Simulation summary

## YCuMnGe2 (space group I-4m2)
PET-OMat-S (machine-learned potential) results
volume: 17.4 Å³/atom

## NbTi3 (space group I4/mmm)
OFR2 results
volume: 17.2 Å³/atom

## NaBiS2 (space group R-3m)
LDA+U results
volume: 22.7 Å³/atom

## anatase TiO2 (space group I41/amd)
SOGGA results
volume: 11.3 Å³/atom
observed: volume 11.35 Å³/atom (298 K, diffraction)

## Sn4C5 (space group I4/m)
PBEsol results
volume: 14.3 Å³/atom

## zinc-blende CdSe (space group F-43m), -1.6% uniaxial strain along [111]
AM05 results
volume: 28.6 Å³/atom
observed: unstrained CdSe (P63mc): volume 28.05 Å³/atom (diffraction)

## CdN6 (space group C2), +1.2% uniaxial strain along [100]
r2SCAN results
volume: 14.4 Å³/atom

## Bi3S3O2 (space group I4/mmm), [100] axis strained uniaxially by -1.5%
r2SCAN+D3(BJ)-ATM results
volume: 20.5 Å³/atom
observed: unstrained Bi3S3O2 (I4/mmm): volume 20.31 Å³/atom (diffraction)

## AgCoSe2 (space group I-42d)
BEEF-vdW results
volume: 23.8 Å³/atom

## TlSb2O4Br (space group P4/mmm)
PBEsol results
volume: 16.0 Å³/atom

## Hf3Nb3Au2 (space group R32)
BEEF-vdW results
volume: 19.2 Å³/atom

## BaPdInGa (space group R3m)
PET-MAD-S 1.6 (machine-learned potential) results
volume: 26.9 Å³/atom

## Al2B2AsP3 (space group Pm)
LDA results
volume: 15.9 Å³/atom

## AgPt (space group P4/nmm)
r2SCAN results
volume: 16.1 Å³/atom

## Mn2CoAl (space group F-43m), (110) in-plane biaxial strain of +3%
PBEsol results
remark: doubtful
volume: 11.8 Å³/atom

## TaRh2B4 (space group Immm), +1.5% uniaxial strain along [001]
LDA results
volume: 9.3 Å³/atom